Simulation summary

GGA-PBE run on alpha-silicon nitride, substitutional bismuth impurity at the silicon site (site 2 of 2), 1 in 12 (remark: doubtful: it includes the strain energy of another functional's geometry) finished: substitution energy = 7.53 eV
DFT-LDA run on orthorhombic germanium selenide, sheet, 4 layers finished: computed lowest direct bandgap = 0.869 eV [measured: GeSe (Pnma): smallest direct gap 1.52 eV (nanostructure, 4 layers, diffuse reflectance)]
DFT-LDA run on ordered SnTe0.75S0.75Se0.5, sheet (remark: doubtful: it includes the strain energy of another functional's geometry) finished: formation energy per atom = -0.23 eV/atom
GGA-PBE run on rock-salt hafnium carbide [Fm-3m], (0 0 1) surface, 13.9 Å film finished: mean distance to the closest neighbouring atom = 2.279 Å, slab thickness d between the centres of the outermost atoms = 11.65 Å, min. internuclear distance = 2.222 Å
PET-OMat-S (machine-learned potential) run on MoGeSi [I4mm] finished: GH = 140.8 GPa, Young's modulus (Voigt–Reuss–Hill average) = 333.1 GPa, C11 = 323.8 GPa, C12 = 112.5 GPa, C13 = 81.39 GPa, C33 = 376.8 GPa
GGA-PBE run on ordered In0.8Al0.2P [R3m], substitutional germanium impurity at the phosphorus site (site 1 of 5), 5% Ge (remark: doubtful) finished: total spin magnetic moment of the cell = 0.467 μ_B, largest atomic spin magnetic moment = 0.135 μ_B
GGA-PBEsol run on AgAlSeS [I212121] finished: formation energy per atom = -0.66 eV/atom
MACE-MPA-0 (machine-learned potential) run on copper titanium sulfide (Cu4TiS4) [I-42m], (0 0 1) surface, 20.9 Å film finished: γ_surf = 0.29 J/m^2
GGA-PBEsol run on cadmium telluride, (110) film, about 14 Å thick, with S for the outermost Te finished: ionization potential (IP) = 5.36 eV
GFN1-xTB (tight binding) run on AlIn2Ga3P6 [Cm] finished: incompressibility = 71 GPa
GGA-PBEsol run on WGeSi [Ibam], (1 0 0) surface, 4.0 Å film finished: electron work function = 4.82 eV
r2SCAN+D3(BJ) run on PdPtSTe [R3m], sheet, 3 layers finished: N(E) within ~0.2 eV of EF = 0.530 states/eV per atom